DFT (r2SCAN) predicts that MgZn₂In₂O₆ (#160) (+2% biaxial strain in the (11-20) plane, other dimensions held) has a mean distance to the nearest neighbour of 2.024 Å, a shortest distance from O to its first shell of neighbours of 1.960 Å and a longest distance from O to its first shell of neighbours of 2.263 Å.

PET-OMAD-S (machine-learned potential) gives anatase HfO₂ (at 6 GPa) a lowest optical phonon at the zone centre (negative if imaginary) of 111.2 cm⁻¹.

DFT (PBEsol) gives Sr₂CoCu (#160) a density of states within about 0.2 eV of the Fermi level of 0.802 states/eV per atom, a mean Fermi velocity of 2.202 10⁵ m/s, a spin polarisation near the Fermi level of -23.21 %, a shear modulus (Hill average) of 12.09 GPa, a Young's modulus (Hill average) of 31.48 GPa and an elastic constant C11 of 70.67 GPa.

Stillinger-Weber (force field) gives HgCd₄Se₄Te (#44) a bulk modulus of 50 GPa.

DFT (PBEsol) predicts that Co₂Al₂Si (#164) has a lowest optical phonon at the zone centre (negative if imaginary) of 229.0 cm⁻¹, a resistivity from phonons at 300 K (in the basal plane) of 9.761 μΩ cm, a resistivity from phonons at 300 K (along c) of 14.78 μΩ cm, an electron-phonon coupling constant λ of 0.223 and an electrons' mean free path at 300 K of 9.956 nm.

optB88-vdW predicts that PdAl (P213) (+1% biaxial strain in the (001) plane) has a density of states within about 0.2 eV of the Fermi level of 0.276 states/eV per atom, an energy relative to the unstrained cell of 2.166 meV/atom and a mean in-plane stress, positive in tension of 2.309 GPa.

SCAN predicts that Cu₂InAlSe₄ (#121) has a volume of 22.8 Å³/atom.

PET-OMat-S (machine-learned potential) gives Cu2HgPbS4 (I-42m) a shear modulus (Hill average) of 19.88 GPa, a Young's modulus (Hill average) of 53.56 GPa, an elastic constant C11 of 74.27 GPa, an elastic constant C12 of 48.83 GPa, an elastic constant C13 of 51.26 GPa and an elastic constant C33 of 73.98 GPa.

DFT (r2SCAN) gives LaRu₂Si₂B (#123) a resistivity times mean free path, ρλ (along c) of 11.71 10⁻¹⁶ Ω m².

Measurements on unstrained AgGaS2 (I-42d) find a static permittivity of 8.41 (average over crystal directions). N12 gives chalcopyrite AgGaS2 (I-42d) (+0.75% uniaxial strain along [001]) a static permittivity of 9.3.

DFT (PBEsol) predicts that AgSn₂ (#225) (+1.6% biaxial strain in the (111) plane) has a volume of 24.8 Å³/atom.

PET-OMat-S (machine-learned potential) gives TiPtIn (#194) (remark: without LO-TO splitting) a top optical phonon of 228 cm-1.

DFT (PBEsol) predicts that Al₅PAsSb₃ (#44) (at 3 GPa) has a volume of 24.8 Å³/atom.

hybrid DFT (HSE06) gives Mg₂Pb₂S₃Se (#160) an energy of formation of -0.91 eV/atom.

DFT (r2SCAN) gives CsRbOsO2F4 (Cm) (-1.5% biaxial strain in the (001) plane) an energy relative to the unstrained cell of 1.395 meV/atom and a mean in-plane stress, positive in tension of -0.839 GPa.

SCAN+rVV10 gives Be₂SeS (#74) a volume of 17.5 Å³/atom.

DFT (PBEsol) predicts that Ga2AlNP2 (P3m1) has a bulk modulus of 98 GPa.

r2SCAN+rVV10 gives SrCr2C2 (I4/mmm) (+1% biaxial strain in the (001) plane, other dimensions held) a density of states within about 0.2 eV of the Fermi level of 0.440 states/eV per atom, a spin polarisation near the Fermi level of 24.07 % and a largest spin moment on one atom of 1.849 μB.

DFT (PBEsol) gives IrAgCu₂Al₄ (#35) a density of states within about 0.2 eV of the Fermi level of 0.284 states/eV per atom, a shear modulus (Hill average) of 52.98 GPa, a Young's modulus (Hill average) of 142.2 GPa, a Poisson's ratio (Hill average) of 0.342, a longitudinal speed of sound in a polycrystal of 5.247 km/s and a transverse speed of sound in a polycrystal of 2.572 km/s.

PET-OMat-S+D3(BJ) (machine-learned potential) gives In₄PAsSb₂ (#25) (+1% biaxial strain in the (001) plane) a lowest optical phonon at the zone centre (negative if imaginary) of 29.85 cm⁻¹.

DFT (r2SCAN) gives Ca₂HfOS₃ (#71) a computed band gap of 1.82 eV.

MACE-MPA-0 (machine-learned potential) predicts that AuPbBi (F-43m) has an energy of formation of -0.08 eV/atom.

DFT (r2SCAN) gives RbP₃ (#140) a static permittivity of 7.0.

vdW-DF3-opt2 predicts that KAgTe (P-6m2) has an energy of formation of -0.62 eV/atom.

rigid-ion Morse (force field) predicts that rock salt CaO (#225) (+1% biaxial strain in the (110) plane) has a lowest optical phonon at the zone centre (negative if imaginary) of 357.8 cm⁻¹.

DFT (PBEsol) gives K₂SnWO₆ (#225) a volume of 12.7 Å³/atom.

PET-OMat-S (machine-learned potential) gives W₅Cu (#65) a volume of 15.7 Å³/atom.

DFT (PBEsol) gives MgLu₂RhO₆ (#148) a bulk modulus of 120 GPa.

DFT (PBEsol) gives Ca₄Pd₄LiZn (#12) an energy of formation of -0.62 eV/atom.

DFT (PBEsol) gives Zr₂GaO (#8) a volume of 15.6 Å³/atom.

DFT (PBEsol) gives HfZrIn (#107) a bulk modulus of 102 GPa.

DFT (r2SCAN) gives FePtCu₂ (#99) a density of 12.31 g/cm³, a mean distance to the nearest neighbour of 2.547 Å, a lattice constant a of 2.708 Å, a lattice constant c of 6.951 Å and a mean distance from the Pt site to its 12 nearest neighbours of 2.668 Å.